Compound  Symmetry  System  Functional  Result  measured
Al3 As2 P1  No. 119  (100)-oriented surface, 7.9 Å film  LDA  calculated lowest direct bandgap 1.540 eV  -
Al1 O4 W1  No. 12  -  r²SCAN  a-axis length 9.113 angstrom; lattice constant b 5.720 angstrom; lattice parameter c 4.560 angstrom; lattice parameter β (conventional cell) 92.32 °  a = 9.069, b = 5.705, c = 4.541 Å (X-ray diffraction, on the paper's own axes)